Calculated properties

monoclinic As2FeNiO8 (Pc) by r2SCAN => magnetic moment 0.17 μB per atom
rhombohedral Ga2GeTe4 (R-3m), uniaxial strain ∥ [0001]: +3% by optB86b-vdW => density of states within about 0.2 eV of the Fermi level 0.376 states/eV per atom
tetragonal nickel oxide (P4_2/mmc), uniaxial strain ∥ [100]: -2% by rigid-ion Morse (force field) (remark: without LO-TO splitting) => highest zone-center phonon 790 cm⁻¹; vs lab value: unstrained NiO (R-3m): highest zone-centre phonon = 398.6 cm⁻¹ (295 K, infrared reflectivity)
rhombohedral AlGaS6Sc2 (R3), uniaxial strain ∥ [0001]: +2% by B3LYP => computed band gap 2.94 eV
Mg2H2GeO5 (Imm2) by PBEsol => computed smallest direct gap 3.863 eV
monoclinic CuF4Na2 (P2_1/c) by PBEsol => magnetic moment 0.14 μB per atom
CdZn3O4 (Pm), -1.5% biaxial strain in the (001) plane by PBE => computed smallest direct gap 0.303 eV; vs lab value: CdZn3O4 (alloy, P63mc): band gap = 2.46 eV (film, near-band-edge luminescence)
orthorhombic Si2TiZr (Pmmn) by PBEsol => lattice constant a 3.674 Å, lattice constant b 7.452 Å, lattice constant c 4.732 Å, density 5.005 g/cm³, mean distance to the nearest neighbour 2.607 Å, shortest distance from Zr to its first shell of neighbours 2.744 Å
cubic C4SiSn3 (P-43m) by PBE => electron effective mass 0.56 electron masses
rhombohedral C2NbTi (R-3m) by LAK => density of states within about 0.2 eV of the Fermi level 0.313 states/eV per atom, mean Fermi velocity 6.430 10⁵ m/s
orthorhombic AsB2In2Sb3 (Imm2), at 0.5 gigapascals by PBE => density of states within about 0.2 eV of the Fermi level 0.438 states/eV per atom
orthorhombic Li2ScTa (Pmm2) by PBEsol => lattice constant a 2.754 Å, lattice constant b 5.297 Å, lattice constant c 5.088 Å, density 5.365 g/cm³, mean distance to the nearest neighbour 2.746 Å
trigonal CuScTe2 (P3m1), uniaxial strain ∥ [11-20]: -2% by PET-OMat-S+D3(BJ) (machine-learned potential) => volume 24.9 Å³ per atom
tetragonal GaInP2 (P-4m2), in the InGaAs2 lattice by PET-MAD-S 1.6+D3(BJ) (machine-learned potential) => bulk modulus 46 GPa
zinc-blende InP (F-43m), +1.2% biaxial strain in the (110) plane by PBE => density 4.530 g/cm³, mean distance to the nearest neighbour 2.583 Å, shortest distance from In to its first shell of neighbours 2.583 Å, longest distance from In to its first shell of neighbours 2.596 Å, strain normal to the (110) plane -0.750 %; vs lab value: unstrained InP (zincblende, F-43m): density = 4.783 g/cm³
monoclinic Ag2NbO6Ta (C2) by PBEsol => electron effective mass 0.74 electron masses
MgSnS2, sheet by PBE => mean in-plane Young's modulus of the sheet 34.47 N/m
K2TaNbO6 (Pmm2) by LDA (remark: doubtful: it includes the strain energy of another functional's geometry) => formation energy -2.98 eV per atom
rhombohedral AuC2N2Na (R-3), at 5 gigapascals by r2SCAN => change in volume -13.97 %
tetragonal O4TiV (I-4m2), initially of Imm2 symmetry by SevenNet-0 (machine-learned potential) => volume 11.6 Å³ per atom
hexagonal Ag6CSe (P-6m2), at 12 gigapascals by AM05 => density of states within about 0.2 eV of the Fermi level 0.272 states/eV per atom
cubic tin (Ia-3) by PBEsol => density of states within about 0.2 eV of the Fermi level 0.282 states/eV per atom
orthorhombic PZT 50/50 (Pmm2), +0.5% (001) biaxial strain by r2SCAN => lowest optical phonon at the zone centre (negative if imaginary) -33.41 cm⁻¹
Zn4HfSnO8 (P2/m), on the lattice of Cd4HfSnO8 by PBEsol => electron effective mass 0.20 electron masses